Simulation summary

Li2RhGa [F-43m], +1.2% biaxial strain in the (001) plane
functional: rev-vdW-DF2
mean atomic volume: 13.5 Å³ per atom
measured: unstrained Li2RhGa (F-43m): volume 13.72 Å³/atom (diffraction)

Rh2NiAl4 [R-3m], -1.5% biaxial strain in the (0001) plane
functional: DFT (LDA)
calculated bandgap energy: 0.00 eV

Ag2MnSnS4 [I-4]
functional: r2SCANh
maximum spin magnetic moment on a single atom: 4.336 Bohr magnetons

Ti5MoCu4 [P4/mmm]
functional: MACE-MPA-0 (machine-learned potential)
mean atomic volume: 14.8 Å³ per atom

Ca3CdO4 [Pmmm]
functional: DFT-r2SCAN
electron effective mass m*: 0.37 m0

Bi3SbSeTe5 [R3m]
functional: B1WC
calculated smallest direct gap: 0.910 eV

Mn3Co2Ni7 [Pmmm], -1.5% uniaxial strain along [100]
functional: MEAM (force field)
E_strained − E_unstrained: 1.073 meV atom⁻¹
tension-positive uniaxial stress: -2.006 GPa

Nb6AlPb [Pm-3]
functional: DFT-PBEsol
remark: without LO-TO splitting
ω_max(Γ): 274 1/cm

CoPtAl2 [P21], +1.5% uniaxial strain along [100]
functional: DFT-PBEsol
lattice parameter a: 4.785 Å
b-axis lattice constant: 4.728 Å
lattice parameter c: 4.703 Å
calculated density: 9.612 g cm⁻³
mean NN distance: 2.434 Å
shortest bond length from Co to its first coordination sphere: 2.412 Å

La4As2SSe2 [C2/m], -2% uniaxial strain along [010]
functional: CHGNet 0.3.0 (machine-learned potential)
E_strained − E_unstrained: 1.827 meV atom⁻¹
tension-positive uniaxial stress: -0.940 GPa

Ti3Ru4Pt2Al3 [P-3m1]
functional: MACE-MPA-0 (machine-learned potential)
mean atomic volume: 14.4 Å³ per atom

ordered Hf0.5Zr0.5Mn2 [F-43m], spins up-up-down-down
functional: DFT (LDA)
DOS within ~0.2 eV of EF: 1.698 states/eV per atom
energy relative to the solution from a ferromagnetic initial guess: 9.605 meV per Mn atom

Fe3PtPd2Ni2 [Amm2]
functional: EAM (force field)
mean atomic volume: 12.6 Å³ per atom

Mg2LuSbO6 [R3]
functional: DD-PBE0
calculated smallest direct gap: 6.189 eV

LiZrPtGa [F-43m]
functional: DFT-HSE06
remark: doubtful: two programs disagree under PBEsol
extinction coefficient k at 589 nm: 0.001

V4Mo3Ru [P4/mmm]
functional: DFT-PBEsol
formation energy per atom: -0.18 eV per atom

Sr2ScAgO6 [Fm-3m]
functional: MACE-MPA-0 (machine-learned potential)
formation energy per atom: -2.05 eV per atom

PbTi3O7 [P21/m], +1.5% uniaxial strain along [010]
functional: DFT-r2SCAN
mean atomic volume: 12.3 Å³ per atom

VNbTiRu3 [P4mm]
functional: DFT-r2SCAN
calculated density: 9.408 g cm⁻³
mean NN distance: 2.605 Å
lattice parameter a: 3.001 Å
lattice parameter c: 9.701 Å
mean distance between the titanium site and the 12 closest atoms: 2.748 Å

Fe4PtPdNi2 [Cmmm], at 10 GPa
functional: DFT-PBEsol
calculated bandgap energy: 0.00 eV

SnPbSi6C4Ge4 [Amm2]
functional: DFT-PBEsol
DOS within ~0.4 eV of EF: 0.252 states/eV per atom

MnTeS2 [R-3m], -1% biaxial strain in the (0001) plane
functional: DFT-PBEsol
out-of-plane strain ε⊥ for the (0001) orientation: 0.591 %

CoInAlSe4 [I-4]
functional: CAM-B3LYP
calculated bandgap energy: 5.05 eV

Hf2ZrVSe8 [C2/m]
functional: rev-vdW-DF2
formation energy per atom: -1.14 eV per atom